When substitutional cadmium on the gold site (Cd_Au) in P-aurous bromide (25% Cd-doped, under +1.2% (001) epitaxial strain) is calculated with PBE+D3(BJ), the calculated maximum gap around the Fermi energy is 0.265 eV and the calculated occupied-unoccupied gap is 0.000 eV.
We ran HSE06@PBE on a neutral nitrogen vacancy (V_N) (next to 2 Si) in Zr3Si3N8 (R3) (28-site supercell) (remark: doubtful) and found that its calculated maximum gap around the Fermi energy is 0.870 eV.
We ran AM05 on substitutional phosphorus on the sulfur site (P_S) (site 4 of 4) in Zn3Al2S6 (R3) (16.7% P doping) and found that its calculated maximum gap around the Fermi energy is 2.656 eV and its calculated occupied-unoccupied gap is 0.000 eV.
When ordered W0.5Mo0.5SSe (Cm) is calculated with GFN1-xTB (tight binding), the calculated maximum gap around the Fermi energy is 1.698 eV and the calculated occupied-unoccupied gap is 1.698 eV. As measured, W0.5Mo0.5SSe (alloy, P63/mmc) has an optical gap of 1.74 eV (nanostructure, UV-Vis absorbance).